First-principles data

Crystal; Symmetry; System; experimental value; Functional; Result
monoclinic NaAgIn2Se4; P2/m; -; -; r2SCAN+rVV10; net moment 0.0 μB per atom
tetragonal MgZn4Be3Te8; P-4; -; -; r2SCAN meta-GGA; volume 27 Å³ per atom
orthorhombic La3Lu5Pd4; Pmm2; -; -; r2SCAN meta-GGA; bulk modulus 49 GPa
cubic Cs2InHfV3O12; P213; temperature: 300; -; r2SCAN+U; "lattice thermal conductivity in its best direction at 300 K by the Boltzmann equation in r2SCAN+U 1.07 W/(m K); mean lattice thermal conductivity with one isotope of each element at 300 K by the Boltzmann equation in r2SCAN+U 1.07 W/(m K); share of the heat-carrying phonons' scattering that is by four-phonon collisions at 300 K by the Boltzmann equation in r2SCAN+U 21.1 %; free path beyond which half of the heat is carried at 300 K by the Boltzmann equation in r2SCAN+U 35.3 nm; lattice thermal conductivity along a at 300 K by the Boltzmann equation in r2SCAN+U 1.07 W/(m K); lattice thermal conductivity along b at 300 K by the Boltzmann equation in r2SCAN+U 1.07 W/(m K)"
monoclinic FeSbO2F2; C2/c; -; -; r2SCAN+U; "largest atomic moment 4.03 μB; magnetisation 0.00 T; lead of parallel spins over the best other order -72 meV per magnetic atom"
cubic Bi3Os3O11; Pn-3; gap: HSE06, wavelength: 248, period: 100, width: 30, height: 150; -; r2SCAN, with independent particles; "film's refractive index n at 248 nm 2.83; film's extinction coefficient k at 248 nm 1.06"
tetragonal Nb5Si3 (pentaniobium trisilicide); I4/mcm; -; volume = 16.03 Å³/atom (diffraction); r2SCAN meta-GGA; volume 16 Å³ per atom
tetragonal SrMg3GeN4; P42/m; -; -; r2SCAN meta-GGA; bulk modulus 121 GPa
Ca2TiO4; I4/mmm; -; -; B3LYP; theoretical band gap 3.7 eV
monoclinic NaRhGeO4; P21/m; temperature: 300; -; Boltzmann equation in PET-MAD, on a structure that the potential relaxed and DFT didn't; "mean lattice thermal conductivity at 300 K by the Boltzmann equation in a learned potential 11.11 W/(m K); lattice thermal conductivity in its best direction at 300 K by the Boltzmann equation in a learned potential 17.76 W/(m K); lattice thermal conductivity in its worst direction at 300 K by the Boltzmann equation in a learned potential 2.61 W/(m K); ratio of the best direction's lattice thermal conductivity to the worst's at 300 K by the Boltzmann equation in a learned potential 6.82; mean lattice thermal conductivity with one isotope of each element at 300 K by the Boltzmann equation in a learned potential 11.26 W/(m K); mean width of the phonons, as a share of their frequency, at 300 K by the Boltzmann equation in a learned potential 1.65 %"
cubic SmBi3 (110) surface; Pm-3m; -; -; r2SCAN+rVV10; surface energy 0.6 J/m²
monoclinic LiCuO2; P21/c; gap: HSE06, wavelength: 261, period: 106, width: 32, height: 158; -; r2SCAN+U with the gap of HSE06, with independent particles; "film's refractive index n at 261 nm 1.34; film's extinction coefficient k at 261 nm 2.48"
rhombohedral CuNbO3; R3c; -; -; Meep, on r2SCAN+U with the gap of HSE06; "wire-grid extinction ratio at 193 nm 34.7 dB; wire-grid transmittance at 193 nm 25 %"
Si7P8; C2/m; -; -; HSEsol; volume 21 Å³ per atom
rhombohedral PbGeTeS; R3m; -; -; HSE06 with spin-orbit coupling; "excess of the least direct gap over the band gap with spin-orbit coupling in HSE06 0.24 eV; valley splitting of the valence edge in HSE06 0.000 meV; share of Rashba's pattern in the conduction edge's spins in HSE06 87 %"
tetragonal LaZnPO; P4/nmm; -; -; r2SCAN+rVV10; net moment 0.0 μB per atom
Rb3As9P2; Pbcn; -; -; r2SCAN, of the electrons alone, at long wavelengths; "refractive index 2.290; birefringence 0.171"
SbOF; P212121; -; -; r2SCAN+D4; "scattering efficiency of the strongest Raman line above 50 cm⁻¹ 548.3 10⁻⁹ per cm and steradian; scattering efficiency of all the Raman lines above 50 cm⁻¹, longitudinal ones aside 1495.5 10⁻⁹ per cm and steradian; share of the strongest Raman line in the spectrum's area 37 %; highest vibration at Γ, without the longitudinal shift 775 cm⁻¹"
tetragonal SrCaMn2Bi2H2 (100) surface; P4mm; -; -; r2SCAN meta-GGA; surface energy 0.8 J/m²
tetragonal MnGa2Ge; P42/mnm; -; -; r2SCAN meta-GGA; net moment 0.0 μB per atom
trigonal LaCuZnP2; P3m1; temperature: 900, bands: hse06, carriers: electrons, doping: 19; -; strained cells' levels (r2SCAN, without spin-orbit coupling); electrons' deformation potential 2.2 eV
hexagonal Pt2InBi; P-6m2; -; -; r2SCAN+rVV10; theoretical band gap 0.0 eV
trigonal In2Ti9N8; P-3m1; -; -; DFT (PBEsol); "density 6.16 g/cm³; energy above competing phases 24 meV/atom; states at Fermi level 0.45 per eV per atom"
InAl7N8; Cm; -; -; r2SCANh; energy of formation -1.4 eV per atom
cubic SrCaAlGeO6 (311) surface; F-43m; -; -; r2SCAN+rVV10; surface energy 1.4 J/m²
triclinic TaV3O10; P1; -; -; r2SCAN+U; energy of formation -2.5 eV per atom
ZrCl2; P63/mmc; -; ZrCl2 (R3m): volume = 21.33 Å³/atom (diffraction); optB86b-vdW; volume 21 Å³ per atom
orthorhombic HgGaAlSiAs4; P222; -; -; HSE06 hybrid DFT; energy of formation -0.2 eV per atom
rhombohedral AcGaO3; R-3c; -; -; r2SCANh, of the electrons alone, at long wavelengths; "birefringence 0.011; refractive index 2.076"
Te3Se3; R3; -; Se0.5Te0.5 (alloy, P3121): optical gap = 0.75 eV (approximate, nominal composition, optical absorption); HSE06 hybrid DFT; theoretical band gap 1.3 eV
monoclinic VO2F (vanadium dioxyfluoride); Cc; -; -; r2SCAN meta-GGA; bulk modulus 32 GPa
orthorhombic MnPd5; Cmmm; -; -; DFT (PBEsol); "phonon-limited resistivity at 300 K along the best direction 8.95 μΩ cm; mean spin polarisation of a current that phonons alone scatter 58 %; size of the mean spin polarisation of a current that phonons alone scatter 58 %; largest spin polarisation along any direction of a current that phonons alone scatter 64 %"